Calculations on tetragonal Ge1 Li2 Sr1 Te4 in I-42m, No. 121 with DFT-r2SCAN (remark: without LO-TO splitting) yield a top zone-centre optical mode of 312 cm-1.
Calculations on a (114)-oriented tetragonal As4 Be1 Sn2 Zn1 surface in I-4, No. 82 with DFT-r2SCAN yield a surface energy of 0.83 J/m^2.
With DFT-r2SCAN, we obtain for the (010) surface of Ag2S3 in Fdd2 (remark: perhaps lowered by a distortion) a surface energy of 0.21 J/m^2.
With r2SCAN+U, we obtain for triclinic B3 Li2 Mn3 O9 in P1, No. 1 a V/N of 10.2 Å³ per atom.
Calculations on orthorhombic La3 Sb1 Si1 in Cmmm, No. 65 with r2SCAN+rVV10 yield a V/N of 30.7 Å³ per atom.
With DFT-r2SCAN, we obtain for tetragonal O7 Ra3 Ru1 in P4/mbm, No. 127 (remark: the magnetic order is undecided) a maximum local magnetic moment of 0.15 μB, a μ_0M_s of 0.00 T, an unsigned degree of spin polarisation at EF of 90 % and an energy of the lowest non-ferromagnetic order relative to the ferromagnetic state of 1 meV per magnetic atom.
With DFT-PBEsol, we obtain for chalcopyrite AgGaS2 in I-42d, No. 122 (temperature: 300) a phonon thermal conductivity κph in the best heat-conducting direction at 300 K (Boltzmann transport, PBEsol functional) of 1.42 W/(m K), an average lattice thermal conductivity of the isotopically pure crystal at 300 K (BTE, PBEsol) of 1.37 W/(m K), a 4ph share of the total scattering rate of heat-carrying phonons in a PBEsol phonon BTE calculation at 300 K of 32.4 %, a MFP above which phonons contribute half of κL at 300 K from the Boltzmann transport equation with PBEsol of 17.2 nm, an a-axis lattice thermal conductivity at 300 K (BTE, PBEsol) of 1.42 W/(m K) and a κL along b at 300 K (BTE, PBEsol) of 1.42 W/(m K). In experiments on AgGaS2 (I-42d), the thermal conductivity is 1.5 W/(m K) (in the basal plane, 293 K).
Calculations on monoclinic Ca1 S8 V4 in Cm, No. 8 with DFT-r2SCAN yield an attenuation length at a wavelength of 30.4 nm from time-dependent DFT of 60.6 nm, an attenuation length at a wavelength of 58.4 nm from time-dependent DFT of 12.5 nm, a reflectivity at 30.4 nm (TDDFT) of 0.21 % and a reflectivity at 58.4 nm (TDDFT) of 14.0 %.
Calculations on Zn4OS3 in P-43m with DFT-HSE06 yield a V/N of 17.7 Å³ per atom.
With r2SCAN, from the Fermi surface, we obtain for orthorhombic Co3 Cu1 Y4 in Pmm2, No. 25 an average plasma frequency of 1.56 eV.
Calculations on stannite Cu2CdSiTe4 with AMSET without the carriers' screening of phonons (r2SCAN's bands fitted to HSE06's, with spin-orbit coupling) yield a fraction of electron scattering due to polar phonons in the pure crystal at 300 K of 87 %, an AMSET peak σS² along the most favourable axis divided by σS² along the least favourable axis at equal n-type doping and 300 K of 1.3, a (S²σ)_max along the best-performing axis (n-type, T = 300 K, AMSET) of 18.2 μW/(cm K²), an electrical conductivity σ calculated with AMSET for 10¹⁹ cm⁻³ electron doping at 300 K of 360 S/cm and an AMSET carrier mobility at an n-type doping level of 10¹⁹ cm⁻³ and T = 300 K of 225 cm²/Vs.
Calculations on Al2Te2Se in Imm2 with DFT-HSE06 yield a calculated bandgap of 2.70 eV.
Calculations on KSnSb in P63mc (temperature: 600, doping: 19) with r2SCAN with spin-orbit coupling yield a conductivity effective mass m*c for 10¹⁹ cm⁻³ n-type doping at 600 K of 0.27 m0, a peak thermoelectric power factor (PF) for electrons at 600 K with a constant relaxation time of 10 fs of 46.3 μW/(cm K²), a (S²σ)_max for electron doping along the highest-PF axis (CRTA, τ = 10 fs, T = 600 K) of 58.2 μW/(cm K²), a conductivity effective mass m*c for 10¹⁹ cm⁻³ p-type doping at 600 K of 0.38 m0, a p-type PF_max (600 K, τ = 10 fs) of 10.2 μW/(cm K²) and a p-type PF_max (best axis, 600 K, τ = 10 fs) of 21.1 μW/(cm K²).
With DFT-r2SCAN, we obtain for a (20-1)-oriented monoclinic Al9 B1 O19 Si2 surface in Cm, No. 8 (remark: may be polar) a surface energy of 1.68 J/m^2.
Calculations on orthorhombic Hg1 Pb1 Se1 in Cmme, No. 67 with r2SCAN+rVV10 yield an E_f of -0.39 eV per atom.
Calculations on β-TaON with r2SCANh yield a calculated lowest direct bandgap of 3.30 eV, a calculated Eg^SOC of 3.06 eV, a density ρ of 11.02 g/cm³ and a decomposition energy ΔEd (compound minus competing phases) of -55 meV/atom. As measured, it has a smallest direct gap of 2.67 eV (powder, optical) and a band gap of 2.29 eV.
Calculations on orthorhombic O3 Sn2 Sr1 in Pnma, No. 62 with HISS yield a band gap calculated with HISS of 2.53 eV and a calculated HISS minimum direct gap minus fundamental gap of 0.07 eV.
Calculations on rhombohedral Al2 B2 O7 Pb1 in R32, No. 155 with an optimally tuned hybrid with spin-orbit coupling yield a calculated bandgap of 7.16 eV.
With DFT-r2SCAN, we obtain for orthorhombic B1 Ho2 Pt8 in Amm2, No. 38 an E_f of -0.86 eV per atom.
Calculations on tetragonal Nb4 W5 in I4/mmm, No. 139 with DFT-r2SCAN yield an E_f of -0.04 eV per atom.
With r2SCAN+rVV10, we obtain for chalcopyrite ZnSiAs2 a shear modulus of elasticity of 49 GPa and an E of 121 GPa.
Calculations on a (100)-oriented cubic Ag4 O4 S1 Se1 surface in P2_13, No. 198 with DFT-r2SCAN yield a surface energy of 0.31 J/m^2.
With DFT-r2SCAN, we obtain for a (101)-oriented tetragonal Bi2 Ca1 Pd1 surface in P4/nmm, No. 129 a work function of 4.19 eV.
Calculations on a (101)-oriented orthorhombic Ga1 P1 Y2 surface in Cmcm, No. 63 with DFT-r2SCAN yield a surface energy of 0.98 J/m^2.